Calculated properties

ordered AgInSe0.5S1.5 in C2, under biaxial strain of +0.5% in the (001) plane
functional: HSE12
theoretical band gap: 1.73 eV

zinc cyanamide in I-42d
functional: DD-r2SCANH
theoretical band gap: 6.08 eV
measured: band gap = 4.32 eV (indirect gap)

ZnHfO3 in R3c
functional: DFT-HSE06
theoretical band gap: 5.39 eV

TiAl2Si in Cmcm
functional: rev-vdW-DF2
theoretical band gap: 0.00 eV